DFT results

When ordered Mg0.5Cd0.5Te (P-3m1) (periodic 3/3 multilayer) is calculated with r2SCAN, the density ρ is 5.931 g/cm^3, the mean nearest-neighbour distance is 3.009 Å, the lattice parameter a is 4.262 Å, the unit cell dimension c is 20.93 Å, the mean Mg–neighbor distance (6 nearest neighbors) is 2.991 Å and the mean Cd–neighbor distance (6 nearest neighbors) is 3.041 Å. We ran r2SCAN on Mg4Ru2CuAg (P4/mmm) (2 + 2 superlattice) and found that its density ρ is 6.318 g/cm^3, its mean nearest-neighbour distance is 2.718 Å, its lattice parameter a is 4.246 Å, its unit cell dimension c is 13.72 Å, its mean Cu–neighbor distance (12 nearest neighbors) is 2.800 Å and its mean Ag–neighbor distance (12 nearest neighbors) is 2.841 Å. We ran r2SCAN on ordered Sr0.5Ca0.5Pd2Al (Pmm2) (periodic 1/1 multilayer) and found that its density ρ is 5.938 g/cm^3, its mean nearest-neighbour distance is 2.696 Å, its lattice parameter a is 4.263 Å, its lattice parameter b is 6.873 Å, its unit cell dimension c is 5.797 Å and its mean Sr–neighbor distance (14 nearest neighbors) is 3.398 Å. When VCoSi (P63/mmc) is calculated with r2SCAN, the density ρ is 6.604 g/cm^3, the mean nearest-neighbour distance is 2.374 Å, the lattice parameter a is 4.004 Å, the unit cell dimension c is 4.997 Å and the mean Co–neighbor distance (3 nearest neighbors) is 2.312 Å. We ran r2SCAN on Ti2SnC MAX phase (P63/mmc) and found that its density ρ is 6.299 g/cm^3, its mean nearest-neighbour distance is 2.345 Å, its lattice parameter a is 3.168 Å, its unit cell dimension c is 13.74 Å and its mean C–neighbor distance (6 nearest neighbors) is 2.141 Å. Experimentally, Ti2SnC (P63/mmc) has a density of 6.36 g/cm³ (211 MAX phase, theoretical density from lattice parameters) and a = 3.163, c = 13.675 Å. We ran HSE06 on Mg3ZnSe4 (P-43m) and found that its density ρ is 3.701 g/cm^3, its mean nearest-neighbour distance is 2.520 Å, its lattice parameter a is 5.884 Å and its mean Se–neighbor distance (4 nearest neighbors) is 2.548 Å. When CaMg2Sb2 (I4/mmm) is calculated with r2SCAN, the density ρ is 3.922 g/cm^3, the mean nearest-neighbour distance is 3.009 Å, the lattice parameter a is 4.411 Å, the unit cell dimension c is 14.46 Å and the mean Ca–neighbor distance (8 nearest neighbors) is 3.596 Å. Measurements on CaMg2Sb2 (Al2CaSi2 type, P-3m1) find a density of 3.95 g/cm³ (direct density measurement). When YScC3N6 (Cm) (1 + 1 superlattice) is calculated with r2SCAN, the density ρ is 3.229 g/cm^3, the mean nearest-neighbour distance is 1.412 Å, the lattice parameter a is 13.93 Å, the lattice parameter b is 3.660 Å, the unit cell dimension c is 5.146 Å and the interaxial angle β in the conventional cell is 95.62 °. When Ni2GaSiGe2 (P1) is calculated with r2SCAN, the density ρ is 7.139 g/cm^3, the mean nearest-neighbour distance is 2.418 Å, the lattice parameter a is 5.614 Å, the lattice parameter b is 5.615 Å, the unit cell dimension c is 6.014 Å and the mean Ga–neighbor distance (10 nearest neighbors) is 2.649 Å. When Co2Ir2Rh (P4/m) (periodic 1/1 multilayer) is calculated with r2SCAN, the density ρ is 15.47 g/cm^3, the mean nearest-neighbour distance is 2.595 Å, the lattice parameter a is 5.954 Å, the unit cell dimension c is 3.666 Å, the mean Ir–neighbor distance (12 nearest neighbors) is 2.644 Å and the mean Co–neighbor distance (12 nearest neighbors) is 2.633 Å. We ran r2SCAN+D3(BJ) on ordered ZrSnS2Se1.5Te0.5 (P3m1) (periodic 2/2 multilayer) and found that its density ρ is 5.043 g/cm^3, its mean nearest-neighbour distance is 2.646 Å, its lattice parameter a is 3.758 Å, its unit cell dimension c is 24.57 Å, its mean Sn–neighbor distance (6 nearest neighbors) is 2.695 Å and its mean Zr–neighbor distance (6 nearest neighbors) is 2.634 Å. When ordered Cd0.5Hg0.5Te (P4/nmm) (periodic 4/4 multilayer) is calculated with r2SCAN, the density ρ is 8.293 g/cm^3, the mean nearest-neighbour distance is 3.006 Å, the lattice parameter a is 4.278 Å, the unit cell dimension c is 24.87 Å, the mean Cd–neighbor distance (6 nearest neighbors) is 3.028 Å and the mean Hg–neighbor distance (6 nearest neighbors) is 3.080 Å.